When Ge6S3Se2Te [#156] is calculated with PET-OMat-S (machine-learned potential), the shear modulus (Hill average) is 20.76 GPa, the Young's modulus (Hill average) is 51.93 GPa, the elastic constant C11 is 81.93 GPa, the elastic constant C12 is 25.40 GPa, the elastic constant C13 is 24.75 GPa and the elastic constant C33 is 32.63 GPa. When K3Na3Sb2O8 [#3] is calculated with MACE-MPA-0+D3(BJ) (machine-learned potential), the shear modulus (Hill average) is 20.28 GPa, the Young's modulus (Hill average) is 54.64 GPa, the highest zone-centre vibration of the computed cell is 647.6 cm⁻¹, the energy of mixing from K3SbO4 and Na3SbO4 in the P2/c structure is 48.35 meV/atom, the Poisson's ratio (Hill average) is 0.347 and the longitudinal speed of sound in a polycrystal is 4.710 km/s. We ran SevenNet-l3i5 (machine-learned potential) on TlBiSeTe [#160] and found that its shear modulus (Hill average) is 12.89 GPa, its Young's modulus (Hill average) is 33.67 GPa, its elastic constant C11 is 50.99 GPa, its elastic constant C12 is 19.39 GPa, its elastic constant C13 is 21.66 GPa and its elastic constant C33 is 35.69 GPa. When zincblende gallium phosphide [#216] is calculated with PBEsol, the shear modulus (Hill average) is 53.17 GPa, the Young's modulus (Hill average) is 131.9 GPa, the elastic constant C11 is 134.4 GPa, the elastic constant C12 is 60.05 GPa, the elastic constant C44 is 67.60 GPa and the Poisson's ratio (Hill average) is 0.241. As measured, it has a shear modulus of 55.3 GPa (isotropic average of measured elastic constants), a Young's modulus of 139 GPa (polycrystal, 298 K), a C11 of 140.5 GPa (zinc blende, 300 K), a C12 of 62.1 GPa (298 K), a C44 of 70.47 GPa (zincblende, single crystal, 300 K, n-type, 1-8e16 cm-3) and a Poisson's ratio of 0.305 (298 K). When Hg2SSe [P63mc] is calculated with PBE (remark: doubtful), the shear modulus (Hill average) is 13.61 GPa, the Young's modulus (Hill average) is 37.19 GPa, the elastic constant C11 is 65.01 GPa, the elastic constant C12 is 40.89 GPa, the elastic constant C13 is 31.86 GPa and the elastic constant C33 is 77.39 GPa. We ran SevenNet-0 (machine-learned potential) on Zn2SnGeO6 [#146] and found that its shear modulus (Hill average) is 29.42 GPa, its Young's modulus (Hill average) is 82.70 GPa, its highest zone-centre vibration of the computed cell is 607.3 cm⁻¹, its energy of mixing from ZnSnO3 and ZnGeO3 in the R-3 structure is 10.89 meV/atom, its Poisson's ratio (Hill average) is 0.405 and its longitudinal speed of sound in a polycrystal is 5.444 km/s. When Cs2MgCdBr6 [#164] is calculated with PBEsol, the shear modulus (Hill average) is 3.86 GPa, the Young's modulus (Hill average) is 10.62 GPa, the highest zone-centre vibration of the computed cell is 264.4 cm⁻¹, the energy of mixing from CsCdBr3 and CsMgBr3 in the P63/mmc structure is 1.431 meV/atom and the Poisson's ratio (Hill average) is 0.376. When InVC2 [#160] is calculated with PBEsol, the shear modulus (Hill average) is 46.75 GPa, the Young's modulus (Hill average) is 126.9 GPa, the elastic constant C11 is 231.8 GPa and the elastic constant C12 is 129.2 GPa. When Zr3NbW2N6 [#8] is calculated with MACE-MPA-0 (machine-learned potential), the shear modulus (Hill average) is 99.30 GPa, the Young's modulus (Hill average) is 265.4 GPa, the highest zone-centre vibration of the computed cell is 515.7 cm⁻¹, the Poisson's ratio (Hill average) is 0.336, the longitudinal speed of sound in a polycrystal is 6.412 km/s and the transverse speed of sound in a polycrystal is 3.185 km/s. When Ni12AlGeSi2 [I4/mmm] is calculated with SevenNet-0 (machine-learned potential), the shear modulus (Hill average) is 52.52 GPa, the Young's modulus (Hill average) is 143.7 GPa, the highest zone-centre vibration of the computed cell is 300.2 cm⁻¹, the energy of mixing from Ni6GeSi and Ni6AlSi in the P4/mmm structure is -3.723 meV/atom, the Poisson's ratio (Hill average) is 0.368 and the longitudinal speed of sound in a polycrystal is 5.557 km/s. We ran MACE-MPA-0 (machine-learned potential) on Sn2GeSi2 [Imm2] and found that its shear modulus (Hill average) is 20.08 GPa, its Young's modulus (Hill average) is 54.30 GPa, its Poisson's ratio (Hill average) is 0.352 and its Vickers hardness (empirical estimate) is 3.032 GPa. When Ca3SiO [Pm-3m] is calculated with MACE-MPA-0 (machine-learned potential), the shear modulus (Hill average) is 40.37 GPa, the Young's modulus (Hill average) is 97.75 GPa, the elastic constant C11 is 104.8 GPa, the elastic constant C12 is 32.04 GPa, the elastic constant C44 is 43.28 GPa and the Poisson's ratio (Hill average) is 0.211.